rev-vdW-DF2 predicts that a sheet of hexagonal molybdenum ditelluride (1 layer) has an ionization potential (IP) of 5.1 eV. Experimentally, MoTe2 (P63/mmc) has an ionisation energy of 4.9 eV ((0001) face, photoemission). PBEsol predicts that BiSbS3 (C2/m) has a computed energy gap of 0.4 eV. PBEsol predicts that YGa2AlN4 (Pm, #6) has an average electron effective mass of 0.22 mₑ. PET-OMAD-S (machine-learned potential) gives Cd incorporated on the Li sublattice (site 4 of 6) in Li11Mg (P-6m2, #187) (1 in 44) a substitution energy E_sub of -0.6 eV. r2SCAN predicts that the (11-20) 15R-zinc sulfide surface (3.8 Å film) has an ionization potential (IP) of 6.4 eV. In experiments on ZnS (phase not stated), the ionisation energy is 7.5 eV (photothreshold). LDA predicts that TaWS2Se2 (P-6m2, #187) has a mean density of states in a window of roughly ±0.4 eV centred on E_F of 0.375 states/eV per atom. PBE gives Ge incorporated on the Si sublattice in zirconium disilicide (Fddd, #70) (1 in 24) a mean density of states in a window of roughly ±0.4 eV centred on E_F of 0.352 states/eV per atom. AM05 predicts that the (010) TiVSi4 surface (Amm2, #38) (5.2 Å film) has a computed energy gap of 0.0 eV. LDA predicts that the (111) δ-titanium hydride surface (7.7 Å film) has a WF of 4.6 eV. PBE gives In incorporated on the Al sublattice in α-calcium pentafluoroaluminate (1 in 4) a unit-cell parameter a of 8.951 angstrom, a length of lattice vector b of 6.512 angstrom, a c-axis length of 7.598 angstrom, an average of the 6 shortest interatomic distances from the doping site of 2.081 angstrom and a volume change per atom of 5.122 %. PBEsol predicts that the (11-20) HfSiC2 surface (R3m, #160) (4.9 Å film) has an ionization potential (IP) of 3.8 eV. r2SCAN+rVV10 predicts that a sheet of SnPtS4 (P2/m, #10) (2 layers) has an ionization potential (IP) of 6.4 eV. PBE gives Sr2CuO4 (I4/mmm, #139) (remark: doubtful) a mean density of states in a window of roughly ±0.2 eV centred on E_F of 0.486 states/eV per atom. r2SCAN predicts that the (010) ordered Cd0.5Zn0.5S0.5Se0.5 surface (Pmc21, #26) (14.1 Å film) has a computed energy gap of 1.9 eV. When Cd0.5Zn0.5S0.5Se0.5 (wurtzite, P63mc) is measured, the band gap is 2.43 eV (film, 300 K, optical transmission). PBE predicts that the (11-20) surface of Ti2OS2 (P-6m2) (5.0 Å film) has a WF of 4.2 eV. PBEsol+D3(BJ) gives ordered Cs0.5Rb0.5NaBeF4 (P3, #143) a formation energy per atom of -3.0 eV/atom.